According to r2SCAN meta-GGA, Y3GeSe2 (C2/m) has a unit-cell parameter a of 7.101 angstrom, a lattice parameter b of 12.39 angstrom, a unit-cell edge length c of 4.118 angstrom, a crystallographic density D_x of 5.590 g/cm3, a nearest-neighbor distance averaged over all atoms of 2.868 angstrom and a Se–neighbour distance averaged over the 6 closest atoms of 2.936 angstrom. At the r2SCAN meta-GGA level, ScAgO (P4/nmm) (lattice parameters set to LuAgO values) shows a density of electronic states g(E) within roughly 0.2 eV on either side of the Fermi level of 0.279 states/eV per atom. According to optB88-vdW, HgHCl (P1) has an atomic volume of 22.3 Å³/atom. According to DFT (PBEsol), TiRuFeGe (F-43m) (-1.5% uniaxial strain parallel to [001]) has an atomic volume of 12.6 Å³/atom. According to DFT (PBEsol), Pd2Cu3In (P-62m) (lattice parameters set to Au2Cu3In values) has an electron-phonon resistivity at 300 K of 8.8 uOhm cm. At the DFT (PBEsol) level, zinc-blende AlAs (F-43m) shows a lattice thermal conductivity (κ_xx + κ_yy + κ_zz)/3 at room temperature of 73.57 W m-1 K-1 and a directionally averaged lattice thermal conductivity at room temperature without isotope scattering of 73.57 W m-1 K-1. In the lab, it shows a thermal conductivity of 98 W/(m K) (300 K). At the DFT (PBEsol) level, ordered Mg0.5Zn0.5Te (R3m) ((0001) in-plane biaxial strain of +1.5%, no out-of-plane cell relaxation) shows a calculated direct gap E_g,dir of 1.198 eV. According to DFT (PBEsol), Zn2ZrTi (P4mm) has an elastic modulus C13 of 91.67 GPa, an elastic modulus C33 of 158.3 GPa, an elastic modulus C44 of 72.04 GPa, a directionally averaged bare plasma frequency of 4.118 eV, a ħω_p,ab of 4.562 eV and an intraband plasma energy for polarisation parallel to the c axis of 3.040 eV. At the r2SCAN meta-GGA level, TaMo5 (Cmmm) ((001) in-plane biaxial strain of +2%, no out-of-plane cell relaxation) shows a nearest-neighbor distance averaged over all atoms of 2.755 angstrom, a shortest Mo nearest-neighbour distance of 2.743 angstrom and a maximum first-shell Mo–neighbour separation r_max of 2.816 angstrom. At the r2SCAN meta-GGA level, SrCd2Sn2 (I4/mmm) shows an atomic volume of 28.5 Å³/atom. At the PET-OMat-S (machine-learned potential) level, HfNbSi2As2 (P4mm) shows an atomic volume of 17.2 Å³/atom. According to DFT (PBEsol), Cd6Te5Se (Cm) (+1.5% biaxial strain in the (010) plane) has a calculated direct gap E_g,dir of 0.338 eV. At the MACE-MPA-0 (machine-learned potential) level, Ni4AgSb (C2/m) shows a lowest zone-center optical phonon frequency (negative if imaginary) of 51.80 cm⁻¹. According to r2SCAN meta-GGA, Ca3BeN2O (P4/mmm) (on the lattice of Sr3BeN2O) has a nearest-neighbor distance averaged over all atoms of 2.063 angstrom and an average distance from the Ca site to its first coordination shell of 2.632 angstrom. At the r2SCAN meta-GGA level, gallium arsenate (Cmmm) shows an average electron effective mass of 0.25 m_0. At the DFT (PBEsol) level, SnSi3 (P3m1) shows an atomic volume of 23.2 Å³/atom. At the DFT (PBEsol) level, Ga2NP (P3m1) (-1.2% biaxial strain in the (10-10) plane) shows an atomic volume of 15.3 Å³/atom. At the r2SCAN meta-GGA level, Sc2TiSnO7 (Cm) shows a lowest zone-center optical phonon frequency (negative if imaginary) of 86.23 cm⁻¹, a one-third of the trace of the high-frequency dielectric tensor of 3.884 and a direction-averaged n(0) of 1.971. At the HSEsol level, Sc4AuZn3 (P4/mmm) shows a calculated band gap E_g of 0.00 eV. According to DFT-LDA, RuCuBi2O6 (R3) (at 4 GPa) (remark: not the ground state) has a density of electronic states g(E) within roughly 0.2 eV on either side of the Fermi level of 0.696 states/eV per atom and a highest spin moment of any atom of 0.000 Bohr magnetons. According to r2SCAN meta-GGA, Li2TlPO4 (I-42m) (-1.5% uniaxial strain parallel to [100]) has a strain energy per atom of 0.360 meV atom⁻¹ and a stress along the uniaxial loading direction (positive for tension) of -0.612 GPa. According to MACE-MPA-0 (machine-learned potential), Rh3CuAl2 (P4/mmm) (remark: without LO-TO splitting) has a top zone-centre optical mode of 337 cm⁻¹. At the rVV10 level, Bi2Sc2STe5 (R3m) shows a calculated direct gap E_g,dir of 0.763 eV. According to TM, iridium (Cmcm) has a density of electronic states g(E) within roughly 0.4 eV on either side of the Fermi level of 1.207 states/eV per atom.